Relaxed structures from a DFT study of Be on Al's site in Y3Al5O12 (Ia-3d)

They can include metastable forms and reference structures, such as a clean host or a free molecule. Learned potentials proposed many of the starting structures, and made any amorphous part.

A periodic cell (Al19BeO48Y12, charge -1), relaxed in r2SCAN with forces of up to 0.18 eV/Å left:
80
Lattice="6.0052 6.0052 -6.0052 6.0052 6.0052 6.0052 6.0052 -6.0052 -6.0052" pbc="T T T"
O 11.659 0.676 -10.125
Al 10.519 0.01 -8.995
Al 9.013 2.986 -9.008
O 13.25 2.409 -8.627
O 9.357 1.198 -8.382
Al 12.018 3.001 -7.518
O 8.416 3.349 -7.22
O 7.785 -0.394 -6.601
O 6.736 -4.114 -6.399
O 11.417 1.78 -6.38
O 12.609 4.219 -6.379
Be 6.268 5.592 -6.108
Al 9.014 -1.517 -6.002
Al 6.002 -0.021 -5.996
Y 9.009 1.481 -5.994
Al 9.023 4.486 -6.014
Y 15.05 4.535 -6.02
O 6.615 1.77 -5.635
O 10.222 -0.375 -5.408
O 7.773 5.585 -5.428
O 13.777 6.375 -5.375
O 8.441 -2.638 -4.775
O 14.409 2.639 -4.795
O 9.619 3.361 -4.791
Y 6.003 -3.11 -4.537
Al 6.023 3.001 -4.51
Y 12.014 2.999 -4.511
O 6.378 -0.604 -4.22
O 12.371 0.597 -4.192
O 11.621 5.397 -4.223
O 8.643 1.217 -3.595
O 15.404 4.794 -3.617
O 9.365 7.207 -3.612
O 4.798 2.405 -3.386
O 7.226 3.599 -3.372
O 13.225 8.397 -3.372
Y 4.516 -0.019 -3.01
Al 7.515 -0.013 -3.007
Al 9.01 3.006 -2.994
Y 7.475 6.014 -3.026
Al 10.496 5.998 -3.003
Y 13.513 5.994 -3.016
Y 10.517 0.024 -2.91
O 13.228 3.636 -2.666
O 4.786 -2.413 -2.635
O 10.806 2.425 -2.629
O 8.636 -1.236 -2.415
O 2.651 1.213 -2.432
O 9.369 4.787 -2.397
O 6.382 0.595 -1.788
O 5.63 5.368 -1.768
O 11.64 6.595 -1.791
Y 5.998 3.006 -1.499
Al 12.036 3.025 -1.501
Y 12.014 8.981 -1.508
O 8.379 2.65 -1.211
O 3.602 3.368 -1.229
O 9.63 8.636 -1.207
O 10.109 0.357 -0.705
O 4.211 -0.37 -0.614
O 7.788 6.374 -0.592
O 11.374 4.22 -0.37
Al 5.996 0.001 0.001
Y 2.932 1.496 -0.028
Al 8.988 1.492 -0.016
Y 9.008 4.5 0.002
Al 6 5.994 0.015
Al 9.004 7.51 0.002
O 11.472 10.229 0.348
O 5.405 1.787 0.365
O 6.608 4.216 0.387
O 10.219 6.379 0.608
O 9.588 2.619 1.21
Al 6.001 2.996 1.504
O 8.638 4.78 2.406
O 4.801 3.6 2.648
Al 3.009 3.002 2.996
Al 7.509 5.996 3.019
Al 9.015 9.012 2.987
O 6.416 5.368 4.254

A periodic cell (Al19BeO48Y12, charge +1), relaxed in r2SCAN with forces of up to 0.26 eV/Å left:
80
Lattice="6.0052 6.0052 -6.0052 6.0052 6.0052 6.0052 6.0052 -6.0052 -6.0052" pbc="T T T"
O 11.513 -0.309 -10.665
Al 10.453 -0.186 -9.032
O 13.163 2.308 -8.716
O 9.478 1.186 -8.517
Al 12.018 2.969 -7.521
O 8.465 3.364 -7.224
O 7.799 -0.313 -6.61
O 11.414 1.776 -6.375
O 12.628 4.198 -6.384
O 6.46 -4.207 -6.263
Al 9.006 -1.487 -6.028
Y 9.061 1.503 -6.011
Al 9.101 4.495 -5.99
Y 14.914 4.525 -6.008
O 6.559 1.89 -5.666
O 10.243 -0.372 -5.443
O 13.795 6.41 -5.387
O 5.287 4.348 -5.282
O 8.028 5.637 -5.259
O 8.408 -2.608 -4.797
O 14.387 2.615 -4.775
O 9.669 3.327 -4.788
Y 6.073 -2.766 -4.514
Y 12.022 2.986 -4.479
Al 6.032 2.939 -4.389
O 6.367 -0.517 -4.237
O 12.373 0.58 -4.2
O 11.652 5.402 -4.216
O 8.641 1.209 -3.629
O 15.251 4.721 -3.584
O 9.412 7.269 -3.554
O 13.248 8.431 -3.352
O 4.781 2.368 -3.315
O 7.255 3.565 -3.331
Y 7.581 5.922 -3.088
Al 3.058 -3.004 -3.025
Y 4.481 0.024 -2.966
Al 7.507 0.02 -2.998
Y 10.486 -0.021 -3.04
Al 9.037 2.987 -2.994
Al 14.962 2.967 -2.966
Al 10.531 6.03 -2.999
Y 13.492 6.03 -2.998
Al 9.028 9.006 -2.997
O 4.828 -2.362 -2.648
O 10.786 2.376 -2.617
O 13.195 3.574 -2.587
O 8.587 -1.25 -2.427
O 9.402 4.798 -2.409
O 2.602 1.206 -2.345
O 5.68 5.416 -1.87
O 6.4 0.627 -1.776
O 11.651 6.673 -1.797
Y 6.014 2.986 -1.452
Al 11.964 3.01 -1.476
Y 12.085 9.108 -1.515
O 8.413 2.666 -1.201
O 3.611 3.379 -1.213
O 9.643 8.707 -1.166
O 10.155 0.37 -0.71
O 4.276 -0.37 -0.646
O 7.805 6.386 -0.613
Be 11.779 0.348 -0.387
O 11.407 4.291 -0.397
Al 6.011 0.007 0.002
Y 3 1.472 0.046
Al 9.014 1.521 -0.011
Y 9.006 4.536 0.002
Al 6.032 6.013 -0.015
Al 11.99 6.078 -0.033
Al 9.012 7.522 0.004
O 5.398 1.791 0.398
O 6.613 4.225 0.362
O 10.226 6.4 0.607
O 9.696 2.625 1.203
Al 6.016 3.016 1.509
O 8.632 4.79 2.412
O 4.818 3.637 2.652
Al 7.49 5.999 3.039
O 6.338 5.462 4.303

A periodic cell (Al19BeO48Y12, charge +3), relaxed in r2SCAN with forces of up to 0.35 eV/Å left:
80
Lattice="6.0052 6.0052 -6.0052 6.0052 6.0052 6.0052 6.0052 -6.0052 -6.0052" pbc="T T T"
O 11.659 0.55 -10.222
Al 10.493 0.005 -8.999
Al 14.998 3.004 -8.982
O 13.223 2.416 -8.639
O 9.336 1.226 -8.434
Al 12.001 2.995 -7.509
O 8.293 3.384 -7.282
O 7.767 -0.383 -6.626
O 11.367 1.779 -6.407
O 12.619 4.189 -6.377
Al 12.004 0.016 -6.057
Y 8.974 1.493 -6.062
Al 8.96 -1.521 -6.018
Al 6.023 -0.006 -5.974
Al 8.961 4.475 -6.019
Al 11.975 5.942 -6.027
Y 14.996 4.452 -5.946
O 6.604 1.774 -5.642
O 10.185 -0.378 -5.421
Be 6.201 5.589 -5.365
O 13.825 6.246 -5.406
O 7.794 5.614 -5.333
O 8.376 -2.667 -4.8
O 14.398 2.629 -4.796
O 9.566 3.328 -4.822
Y 11.945 3.013 -4.554
Y 5.971 -3.002 -4.475
Al 6.006 2.955 -4.486
O 12.356 0.646 -4.281
O 6.385 -0.634 -4.192
O 11.626 5.383 -4.231
O 8.582 1.208 -3.61
O 15.392 4.769 -3.6
O 9.395 7.241 -3.589
O 4.774 2.38 -3.381
O 7.203 3.61 -3.362
Y 10.438 0.007 -3.233
Al 3.03 -2.955 -2.998
Y 4.511 0.007 -2.995
Al 3.003 2.998 -2.996
Al 8.946 2.978 -3.002
Y 13.501 5.913 -2.979
Al 10.513 6.007 -3.017
Al 7.49 -0.012 -2.946
Y 7.535 6.031 -2.927
O 13.181 3.603 -2.667
O 4.786 -2.387 -2.625
O 10.706 2.345 -2.638
O 2.636 1.247 -2.387
O 9.402 4.765 -2.387
O 8.706 -1.167 -2.325
O 6.337 0.579 -1.762
O 5.625 5.418 -1.791
O 11.659 6.636 -1.811
Al 11.884 3.11 -1.616
Y 5.951 3.042 -1.53
Y 11.965 8.924 -1.483
O 3.579 3.355 -1.207
O 9.628 8.645 -1.203
O 8.265 2.636 -1.073
O 11.811 0.51 -0.768
O 4.188 -0.411 -0.604
O 12.566 1.721 -0.596
O 7.805 6.388 -0.615
O 11.432 4.208 -0.357
Y 9.06 4.555 -0.054
Y 3.087 1.464 0.03
Al 9.021 7.506 0.003
O 5.41 1.778 0.35
O 6.564 4.261 0.353
O 11.428 10.22 0.369
Al 8.305 1.875 0.534
O 10.243 6.379 0.599
O 9.677 2.691 1.234
Al 5.918 3.063 1.447
O 7.338 2.334 2.239
O 8.593 4.816 2.401
O 4.824 3.641 2.671
Al 7.554 6.136 2.868
O 6.324 5.588 4.158

A periodic cell (Al19BeO48Y12, atomic moments summing to 0.9 μB), relaxed in r2SCAN with forces of up to 0.18 eV/Å left:
80
Lattice="6.0052 6.0052 -6.0052 6.0052 6.0052 6.0052 6.0052 -6.0052 -6.0052" pbc="T T T"
O 11.647 0.686 -10.128
Al 10.504 0.003 -8.99
Al 9.002 2.986 -9.002
O 13.235 2.401 -8.636
O 9.352 1.198 -8.386
Al 12.016 2.993 -7.507
O 8.402 3.345 -7.216
O 7.783 -0.396 -6.609
O 6.772 -4.038 -6.388
O 11.411 1.776 -6.375
O 12.621 4.209 -6.375
Be 6.333 5.484 -6.126
Al 9.013 -1.511 -6.01
Al 6.006 -0.018 -5.995
Y 9.007 1.473 -5.998
Al 9.041 4.471 -6.018
Y 15.048 4.51 -5.996
Al 12.01 5.996 -6.006
O 6.618 1.758 -5.635
O 10.224 -0.378 -5.403
O 7.794 5.585 -5.435
O 13.781 6.368 -5.379
O 8.429 -2.634 -4.78
O 14.416 2.626 -4.792
O 9.626 3.35 -4.79
Y 5.975 -3.066 -4.503
Al 6.026 2.978 -4.505
Y 12.018 2.991 -4.513
O 6.374 -0.616 -4.216
O 12.38 0.589 -4.196
O 11.627 5.39 -4.224
O 8.649 1.21 -3.596
O 15.404 4.786 -3.623
O 9.368 7.204 -3.616
O 4.801 2.392 -3.38
O 7.23 3.601 -3.379
O 13.222 8.389 -3.379
Y 4.512 -0.017 -3.01
Al 7.511 -0.01 -3.007
Y 10.525 0.006 -2.951
Al 3.015 2.997 -3.013
Al 9.012 2.996 -2.998
Y 7.492 5.998 -3.026
Al 10.5 5.993 -3.008
Y 13.512 5.987 -3.013
Al 9.009 8.998 -3.002
O 13.235 3.634 -2.674
O 4.783 -2.415 -2.625
O 10.807 2.406 -2.629
O 8.643 -1.23 -2.417
O 2.65 1.212 -2.411
O 9.374 4.782 -2.396
O 6.381 0.594 -1.788
O 5.632 5.377 -1.779
O 11.639 6.591 -1.792
Y 6.006 3 -1.506
Al 12.022 3.058 -1.531
Y 12.003 8.936 -1.522
O 8.379 2.653 -1.212
O 3.606 3.362 -1.223
O 9.62 8.632 -1.214
O 10.095 0.365 -0.701
O 4.225 -0.382 -0.615
O 7.785 6.371 -0.602
O 11.379 4.222 -0.372
Y 3 1.485 -0.006
Al 8.968 1.508 -0.002
Y 8.992 4.509 0.004
Al 6.003 5.995 0.01
Al 9.004 7.501 -0.004
O 11.475 10.195 0.34
O 5.403 1.783 0.362
O 6.608 4.213 0.374
O 10.221 6.371 0.603
O 9.594 2.627 1.214
Al 6.002 2.996 1.498
O 8.642 4.777 2.406
O 4.797 3.592 2.643
Al 7.52 5.998 3.015
O 6.419 5.391 4.262

A periodic cell (Al19BeO48Y12, charge +2, atomic moments summing to 0.9 μB), relaxed in r2SCAN with forces of up to 0.30 eV/Å left:
80
Lattice="6.0052 6.0052 -6.0052 6.0052 6.0052 6.0052 6.0052 -6.0052 -6.0052" pbc="T T T"
O 11.624 0.543 -10.272
Al 10.49 0.006 -9.024
Al 15.004 3.002 -8.985
O 13.216 2.413 -8.644
O 9.336 1.219 -8.44
Al 12.003 2.998 -7.505
O 8.32 3.357 -7.279
O 7.774 -0.384 -6.622
O 6.765 -4.002 -6.395
O 11.371 1.785 -6.396
O 12.608 4.198 -6.371
Al 8.982 -1.509 -6.005
Al 6.018 0.001 -5.978
Al 11.997 0.023 -6.047
Y 8.986 1.493 -6.044
Al 8.951 4.478 -6.024
Y 15.018 4.463 -5.952
Al 11.961 5.954 -6.025
O 6.62 1.77 -5.632
Be 6.145 5.651 -5.501
O 10.195 -0.358 -5.406
O 7.754 5.596 -5.366
O 13.824 6.248 -5.399
O 8.43 -2.617 -4.755
O 14.397 2.64 -4.803
O 9.563 3.341 -4.814
Y 5.979 -2.993 -4.493
Al 6.006 2.95 -4.477
Y 11.941 3.025 -4.53
O 6.389 -0.618 -4.192
O 12.353 0.663 -4.249
O 11.619 5.394 -4.228
O 8.612 1.211 -3.586
O 15.386 4.767 -3.603
O 9.37 7.226 -3.599
O 4.772 2.377 -3.367
O 7.202 3.594 -3.348
Y 10.47 0.015 -3.157
Al 3.047 -2.959 -2.998
Y 4.508 0.007 -2.992
Al 8.96 2.988 -2.986
Al 15.003 2.996 -2.998
Y 13.496 5.908 -2.972
Y 7.51 6.017 -2.974
Al 10.5 6.009 -3.015
Al 7.502 -0.008 -2.944
O 13.19 3.62 -2.687
O 4.783 -2.38 -2.608
O 10.727 2.39 -2.608
O 2.617 1.236 -2.407
O 9.373 4.778 -2.395
O 8.707 -1.16 -2.306
O 6.34 0.58 -1.764
O 5.618 5.431 -1.801
O 11.656 6.647 -1.818
Y 5.943 3.044 -1.517
Al 11.962 3.071 -1.549
Y 11.962 8.935 -1.471
O 3.574 3.365 -1.209
O 9.61 8.638 -1.209
O 8.255 2.647 -1.057
O 11.676 0.229 -1.036
O 4.171 -0.396 -0.603
O 7.795 6.383 -0.611
O 11.393 4.26 -0.382
Y 9.079 4.561 -0.062
Y 3.006 1.476 0.017
Al 9.006 7.509 0.001
O 5.419 1.779 0.347
O 6.539 4.271 0.366
O 11.404 10.178 0.384
Al 8.296 1.881 0.548
O 10.241 6.404 0.605
O 9.68 2.688 1.232
Al 5.905 3.058 1.453
O 7.342 2.342 2.236
O 8.623 4.805 2.376
O 4.807 3.61 2.679
Al 7.553 6.087 2.868
O 6.433 5.32 4.116

A periodic cell (Al19BeO48Y12, charge -1), relaxed in r2SCAN with forces of up to 0.21 eV/Å left:
80
Lattice="6.0052 6.0052 -6.0052 6.0052 6.0052 6.0052 6.0052 -6.0052 -6.0052" pbc="T T T"
O 11.654 0.598 -10.221
Al 9.004 -3 -9.005
Al 10.51 0 -9.008
O 13.239 2.398 -8.632
O 9.363 1.212 -8.409
Al 12.02 3 -7.504
O 8.401 3.366 -7.22
O 7.781 -0.376 -6.615
O 6.613 -4.219 -6.373
O 11.412 1.795 -6.365
O 12.611 4.222 -6.371
Al 8.998 -1.503 -6.008
Y 9.003 1.492 -6.018
Al 9.014 4.499 -6.008
Y 15.005 4.513 -5.989
Al 6.01 6.003 -6.003
Al 11.986 6.005 -5.97
O 6.606 1.784 -5.644
O 10.217 -0.369 -5.411
O 7.798 5.629 -5.41
O 13.784 6.384 -5.4
O 8.409 -2.637 -4.786
O 14.407 2.637 -4.79
O 9.611 3.351 -4.807
Y 6.012 -3.018 -4.502
Al 6.015 3.005 -4.508
Y 11.981 3.06 -4.486
O 6.372 -0.601 -4.221
O 12.377 0.6 -4.219
O 11.589 5.421 -4.195
O 8.641 1.217 -3.606
O 15.372 4.792 -3.601
O 9.433 7.195 -3.588
O 4.799 2.406 -3.372
O 7.234 3.61 -3.38
O 13.22 8.409 -3.378
Y 4.501 -0.002 -3.006
Al 7.507 -0.001 -3.004
Y 10.51 -0.001 -3.003
Al 9.033 3.04 -3.003
Y 7.61 6.01 -3.006
Be 10.511 6.009 -3.003
Y 13.409 6 -3.008
Al 9.033 8.971 -3.003
O 4.798 -2.409 -2.635
O 10.797 2.385 -2.628
O 13.222 3.599 -2.628
O 8.642 -1.217 -2.4
O 2.638 1.216 -2.404
O 9.427 4.814 -2.415
O 6.37 0.602 -1.788
O 5.651 5.406 -1.791
O 11.588 6.591 -1.815
Y 6.012 3.017 -1.507
Al 12.006 3.001 -1.498
Y 11.978 8.957 -1.522
O 8.406 2.638 -1.221
O 3.602 3.363 -1.208
O 9.611 8.66 -1.2
O 4.216 -0.376 -0.62
O 10.216 0.369 -0.596
O 7.799 6.379 -0.598
O 11.408 4.203 -0.351
Y 9.044 4.519 -0.053
Al 8.999 1.505 0.001
Al 6.011 6.008 -0.003
Al 11.987 6.005 -0.039
Al 9.013 7.511 0
Y 3.032 1.484 0.056
O 5.402 1.804 0.348
O 6.614 4.218 0.365
O 11.411 10.215 0.36
O 10.223 6.382 0.615
O 9.608 2.64 1.208
Al 6.002 3.004 1.495
O 8.642 4.788 2.404
O 4.792 3.619 2.625
Al 9.003 2.999 2.999
Al 7.508 6.005 3.002
O 6.371 5.406 4.217

A periodic cell (Al19BeO48Y12, charge +1, atomic moments summing to 1.8 μB), relaxed in r2SCAN with forces of up to 0.23 eV/Å left:
80
Lattice="6.0052 6.0052 -6.0052 6.0052 6.0052 6.0052 6.0052 -6.0052 -6.0052" pbc="T T T"
O 11.659 0.619 -10.213
Al 10.522 0 -9.007
Al 9.008 3.002 -9.001
O 13.244 2.402 -8.62
O 9.371 1.205 -8.395
Al 12.015 3.002 -7.486
O 8.409 3.375 -7.209
O 7.76 -0.37 -6.636
O 6.608 -4.205 -6.378
O 11.406 1.773 -6.376
O 12.588 4.222 -6.326
Al 5.999 -5.989 -5.998
Al 8.988 -1.505 -6.017
Y 9.001 1.5 -6.009
Al 9.01 4.511 -5.995
Y 15.009 4.507 -6.001
O 6.582 1.785 -5.683
O 10.203 -0.371 -5.419
O 7.794 5.645 -5.397
O 13.766 6.375 -5.373
O 8.403 -2.637 -4.787
O 14.413 2.632 -4.8
O 9.642 3.382 -4.784
Y 6.011 -3.007 -4.499
Y 12.021 2.942 -4.492
Al 6.01 3.005 -4.522
O 6.371 -0.608 -4.219
O 12.374 0.591 -4.221
O 11.514 5.443 -4.166
O 8.635 1.215 -3.622
O 15.375 4.802 -3.615
O 9.408 7.204 -3.576
O 4.801 2.409 -3.381
O 7.24 3.605 -3.389
O 13.218 8.391 -3.353
Y 4.506 0.002 -3.002
Al 7.504 0 -3.003
Y 10.499 0 -3.002
Al 9.028 3.004 -2.997
Al 15.013 3.005 -3.008
Y 7.56 6.005 -3.003
Be 10.421 6.004 -3.002
Y 13.513 6.008 -3.002
O 13.217 3.622 -2.652
O 4.802 -2.407 -2.624
O 10.796 2.383 -2.635
O 8.634 -1.215 -2.383
O 2.638 1.22 -2.407
O 9.41 4.806 -2.425
O 6.372 0.608 -1.786
O 5.653 5.388 -1.795
O 11.515 6.567 -1.837
Y 6.01 3.009 -1.506
Al 12.008 3.006 -1.512
Y 12.022 9.071 -1.512
O 8.404 2.638 -1.216
O 3.6 3.375 -1.226
O 9.642 8.63 -1.219
O 4.218 -0.364 -0.593
O 10.204 0.372 -0.584
O 7.793 6.368 -0.608
O 11.388 4.217 -0.381
Al 5.986 0.013 0.002
Y 2.998 1.51 0.003
Al 8.989 1.505 0.013
Y 9 4.498 0.001
Al 5.998 5.99 -0.006
Al 11.989 5.994 -0.001
Al 9.01 7.501 -0.009
O 5.385 1.79 0.38
O 6.608 4.207 0.374
O 11.407 10.239 0.372
O 10.221 6.369 0.595
O 9.606 2.631 1.227
Al 6.002 3.001 1.513
O 8.643 4.787 2.408
O 4.792 3.623 2.636
Al 3.024 3.001 2.998
Al 7.509 6.006 3.003
O 6.37 5.416 4.222

A periodic cell (Al19BeO48Y12, charge +3), relaxed in r2SCAN with forces of up to 0.45 eV/Å left:
80
Lattice="6.0052 6.0052 -6.0052 6.0052 6.0052 6.0052 6.0052 -6.0052 -6.0052" pbc="T T T"
Al 12.005 0.009 -11.995
O 11.662 0.62 -10.198
Al 10.496 0.009 -9.007
Al 9.007 3 -8.973
O 13.302 2.385 -8.636
O 9.347 1.202 -8.372
Al 12.024 2.991 -7.5
O 8.403 3.375 -7.178
O 7.801 -0.396 -6.56
O 6.614 -4.204 -6.401
O 11.412 1.749 -6.398
O 12.547 4.23 -6.313
Al 9.016 -1.532 -5.963
Al 6.011 -0.01 -5.97
Y 9.001 1.492 -5.99
Al 9.031 4.533 -5.994
Y 15.006 4.517 -5.953
O 6.613 1.786 -5.616
O 10.227 -0.397 -5.362
O 7.826 5.686 -5.356
O 13.705 6.37 -5.388
O 14.407 2.63 -4.811
O 9.683 3.433 -4.762
O 8.485 -2.752 -4.743
Y 5.992 -3.033 -4.507
Y 12.053 2.839 -4.515
Al 6.018 3.02 -4.499
O 6.395 -0.631 -4.217
O 12.378 0.586 -4.216
O 11.32 5.652 -4.246
O 10.216 6.481 -3.976
O 8.656 1.26 -3.635
O 15.362 4.821 -3.635
O 4.786 2.433 -3.378
O 7.25 3.643 -3.372
O 13.191 8.4 -3.347
Y 4.494 0.012 -3.055
Y 10.519 0.048 -2.952
Al 7.497 0.079 -3.044
Al 9.029 3.01 -2.993
Al 15.01 3.041 -3.04
Y 7.48 5.948 -2.963
Y 13.502 6.05 -2.952
Al 8.945 -2.764 -2.925
O 13.154 3.698 -2.697
O 4.814 -2.434 -2.639
O 10.798 2.385 -2.633
Be 10.572 5.816 -2.508
O 2.606 1.25 -2.441
O 8.605 -1.107 -2.35
O 9.434 4.803 -2.323
O 6.365 0.669 -1.843
O 5.639 5.384 -1.804
O 11.643 6.536 -1.726
Y 5.988 3.04 -1.51
Al 12.003 3.028 -1.511
Y 11.992 8.995 -1.476
O 3.557 3.405 -1.251
O 9.583 8.622 -1.267
O 8.411 2.652 -1.208
O 4.205 -0.346 -0.691
O 10.201 0.375 -0.561
O 7.788 6.353 -0.613
O 11.378 4.203 -0.349
Al 5.989 0.044 -0.159
Y 2.964 1.5 -0.177
Al 8.966 1.496 0.023
Al 5.997 5.979 0.002
Al 9.004 7.497 -0.017
Y 8.974 4.491 0.092
O 5.38 1.818 0.311
O 6.593 4.215 0.388
O 11.409 10.235 0.377
O 10.214 6.371 0.618
O 9.574 2.604 1.254
Al 5.973 2.994 1.507
O 8.638 4.775 2.434
O 4.737 3.568 2.647
Al 7.502 5.991 3.012
O 6.374 5.403 4.238

A periodic cell (Al19BeO48Y12, atomic moments summing to 0.9 μB), relaxed in r2SCAN with forces of up to 0.16 eV/Å left:
80
Lattice="6.0052 6.0052 -6.0052 6.0052 6.0052 6.0052 6.0052 -6.0052 -6.0052" pbc="T T T"
O 11.662 0.607 -10.22
Al 10.513 -0.001 -9.013
Al 9.01 2.994 -9.008
O 13.256 2.388 -8.637
O 9.364 1.206 -8.405
Al 12.03 2.993 -7.506
O 8.407 3.371 -7.221
O 7.769 -0.378 -6.62
O 6.615 -4.215 -6.38
O 11.416 1.78 -6.381
O 12.611 4.219 -6.37
Al 8.996 -1.507 -6.018
Y 9.002 1.495 -6.018
Al 9.018 4.501 -6.006
Y 15.008 4.507 -6.001
Al 11.987 6.004 -5.994
O 6.606 1.783 -5.652
O 10.214 -0.373 -5.423
O 7.806 5.639 -5.403
O 13.773 6.38 -5.399
O 8.416 -2.644 -4.792
O 14.41 2.631 -4.798
O 9.627 3.359 -4.803
Y 6.02 -3.013 -4.502
Al 6.025 3.008 -4.514
Y 11.994 3.015 -4.503
O 6.378 -0.607 -4.228
O 12.381 0.594 -4.226
O 11.572 5.428 -4.197
O 8.641 1.217 -3.613
O 15.369 4.797 -3.615
O 9.455 7.195 -3.578
O 4.807 2.412 -3.38
O 7.25 3.614 -3.383
O 13.22 8.399 -3.373
Y 4.511 -0.003 -3.009
Al 7.51 -0.003 -3.009
Y 10.511 -0.001 -3.008
Al 9.04 3.018 -3.006
Al 15.015 3.008 -3.012
Y 7.604 6.005 -3.008
Be 10.517 6.005 -3.005
Y 13.423 6.005 -3.008
Al 9.042 8.99 -3.008
O 4.808 -2.417 -2.635
O 10.802 2.381 -2.634
O 13.22 3.607 -2.643
O 8.642 -1.22 -2.403
O 2.642 1.217 -2.41
O 9.451 4.812 -2.431
O 6.377 0.604 -1.79
O 5.656 5.395 -1.801
O 11.57 6.574 -1.817
Y 6.018 3.012 -1.512
Al 12.008 3.002 -1.507
Y 11.997 8.994 -1.512
O 8.414 2.639 -1.223
O 3.605 3.373 -1.227
O 9.627 8.648 -1.211
O 4.218 -0.374 -0.622
O 10.214 0.37 -0.591
O 7.804 6.369 -0.613
O 11.396 4.205 -0.364
Al 0.005 0.002 0.001
Y 3.023 1.495 0.009
Al 8.994 1.503 0.003
Y 9.027 4.508 -0.02
Al 6.01 6 -0.01
Al 11.985 6.005 -0.026
Al 9.017 7.506 -0.008
O 5.391 1.797 0.354
O 6.616 4.212 0.366
O 11.418 10.228 0.367
O 10.223 6.377 0.613
O 9.609 2.629 1.216
Al 6.004 2.999 1.496
O 8.647 4.784 2.403
O 4.799 3.622 2.624
Al 7.511 6.004 2.998
O 6.376 5.408 4.217

A periodic cell (Al19BeO48Y12, charge +2, atomic moments summing to 0.9 μB), relaxed in r2SCAN with forces of up to 0.34 eV/Å left:
80
Lattice="6.0052 6.0052 -6.0052 6.0052 6.0052 6.0052 6.0052 -6.0052 -6.0052" pbc="T T T"
Al 12.01 0.005 -11.993
O 11.664 0.61 -10.198
Al 10.5 0.011 -9.007
Al 9.003 3.002 -8.98
O 13.301 2.394 -8.638
O 9.353 1.203 -8.374
Al 12.023 3.002 -7.502
O 8.403 3.376 -7.192
O 7.801 -0.389 -6.567
O 6.617 -4.213 -6.4
O 11.423 1.756 -6.401
O 12.543 4.241 -6.312
Al 9.021 -1.517 -5.969
Al 6.015 -0.025 -5.971
Y 9.003 1.507 -5.981
Al 9.032 4.521 -5.996
Y 15.006 4.517 -5.951
O 6.605 1.781 -5.623
O 10.225 -0.376 -5.371
O 13.711 6.362 -5.383
O 7.845 5.692 -5.345
O 14.407 2.634 -4.81
O 9.684 3.423 -4.769
O 8.485 -2.743 -4.748
Y 5.985 -3.041 -4.504
Y 12.033 2.852 -4.516
Al 6.015 3.012 -4.503
O 11.333 5.674 -4.251
O 6.395 -0.629 -4.216
O 12.373 0.596 -4.209
O 10.245 6.463 -3.96
O 8.656 1.26 -3.63
O 15.359 4.823 -3.628
O 4.786 2.431 -3.377
O 7.244 3.638 -3.378
O 13.188 8.392 -3.351
Y 4.5 0.01 -3.064
Al 7.5 0.078 -3.047
Y 10.513 0.053 -2.956
Al 9.028 3.024 -2.989
Al 15.012 3.041 -3.037
Y 7.482 5.945 -2.951
Al 8.945 -2.756 -2.927
Y 13.514 6.05 -2.931
O 13.156 3.688 -2.697
O 4.81 -2.425 -2.638
O 10.8 2.385 -2.629
Be 10.539 5.797 -2.464
O 2.606 1.247 -2.445
O 8.609 -1.107 -2.349
O 9.39 4.816 -2.299
O 6.362 0.662 -1.855
O 5.639 5.383 -1.803
O 11.637 6.52 -1.727
Y 6 3.038 -1.514
Al 12 3.026 -1.503
Y 12.001 8.992 -1.488
O 9.578 8.618 -1.268
O 8.394 2.632 -1.208
O 3.559 3.408 -1.25
O 4.207 -0.343 -0.686
O 10.2 0.371 -0.557
O 7.781 6.361 -0.606
O 11.392 4.19 -0.329
Al 5.996 0.065 -0.174
Y 2.967 1.502 -0.186
Al 8.962 1.497 0.023
Al 5.994 5.98 0.007
Al 9.003 7.493 -0.013
Y 8.979 4.482 0.055
O 5.383 1.824 0.298
O 6.595 4.22 0.39
O 11.414 10.231 0.372
O 10.213 6.368 0.617
O 9.579 2.604 1.249
Al 5.974 2.994 1.501
O 8.639 4.781 2.423
O 4.736 3.551 2.652
Al 7.5 5.988 3.009
O 6.372 5.403 4.235
